Calculated properties

According to DFT-LDA, GeS (F-43m) has a volume of 25.9 Å³ per atom. When GeS (Pnma) is measured, the volume is 20.48 Å³/atom (diffraction). At the DFT (PBE) level, V2GaN (P6_3/mmc, hexagonal) (+1% uniaxial strain along [0001]) shows a volume of 11.8 Å³ per atom. At the DFT (PBE) level, wurtzite boron arsenide (P6_3mc, hexagonal) shows a volume of 14.2 Å³ per atom. Experiment gives BAs (F-43m) a volume of 13.63 Å³/atom (diffraction). According to PBE+D3(BJ), TiMoTe4 (P2_1/m, monoclinic) (+1.5% biaxial strain in the (001) plane) has a volume of 25.3 Å³ per atom. At the DFT (PBEsol) level, 2H-Si0.5Ge0.5 shows a volume of 21.2 Å³ per atom. At the DFT (PBEsol) level, CaAl2Si2 (P-3m1, trigonal) shows a volume of 20.7 Å³ per atom. In experiments on it, the volume is 21.11 Å³/atom (diffraction). According to SevenNet-0 (machine-learned potential), ordered In0.5Al0.5Sb (P3m1, trigonal) (+1.2% biaxial strain in the (0001) plane) has a volume of 33.6 Å³ per atom. According to DFT (PBEsol), ilmenite sodium bismuthate (R-3, rhombohedral) has a volume of 14.5 Å³ per atom. As measured, it has a volume of 14.31 Å³/atom (diffraction).